Simulation summary

* Sn₂SiGe₃N₈ (space group Cm, No. 8): PET-OMAD-S (machine-learned potential) volume 10.7 Å³ per atom
* SiGe (space group Cm), at 2 GPa: Tersoff (force field) volume 21.9 Å³ per atom
* Ga₃AlN₄ (space group C2/m, No. 12): r2SCAN meta-GGA (remark: doubtful) mean electron mass 0.29 electron masses
* Li2GeMoO6 (space group R-3), +3% shear strain between [11-20] and [1-100]: DFT (PBEsol) static permittivity 47.7
* Cd2SeTe (space group R-3m): DFT (PBE) volume 26.3 Å³ per atom
* PdNiGeSi (space group Pmc2₁, No. 26), -2.4% uniaxial strain along [100]: DFT-LDA longest distance from Si to its first shell of neighbours 2.411 Å, mean transverse strain 0.997 %
* Ge₃Si₃N₈ (space group Cc, No. 9), +4.5% shear strain between [010] and [001]: HSE06+D3(BJ) computed band gap 4.89 eV
* HfO2 (space group I4/m): DFT (PBE) (remark: doubtful: it includes the strain energy of another functional's geometry) energy of formation -3.34 eV per atom [experiment: HfO2 (phase not stated): formation enthalpy = -1110 kJ/mol, or -3.85 eV/atom]
* Ge₂SbS₂I₃ (space group Cmcm, No. 63): rev-vdW-DF2 computed smallest direct gap 0.739 eV
* TaTiN₂ (space group P6̄, No. 174): MACE-MPA-0 (machine-learned potential) energy of formation -1.25 eV per atom
* NbW₃CN₃ (space group P3m1, No. 156): r2SCAN meta-GGA density of states within about 0.2 eV of the Fermi level 0.369 states/eV per atom
* T′-La₂PdO₄, at 8 GPa: PET-OMat-S (machine-learned potential) volume 14.2 Å³ per atom [experiment: La2PdO4 (I4/mmm) at ambient pressure: volume = 14.82 Å³/atom (diffraction)]
* HfZr (space group P-6m2), at 3 GPa: DFT (PBEsol) lattice constant a 3.140 Å, lattice constant c 5.031 Å, density 10.42 g/cm³, mean distance to the nearest neighbour 3.101 Å, shortest distance from Hf to its first shell of neighbours 3.101 Å, longest distance from Hf to its first shell of neighbours 3.140 Å
* Au₇Zn (space group P2/m, No. 10): TPSS (remark: doubtful: it includes the strain energy of another functional's geometry) energy of formation -0.05 eV per atom
* DyLaRu₆C₄ (space group P6/mmm, No. 191), +2.4% biaxial strain in the (11-20) plane: DFT (PBE) volume 13.2 Å³ per atom
* Sn₃Ge₃N₈ (space group R3, No. 146): DFT (PBE) volume 13.5 Å³ per atom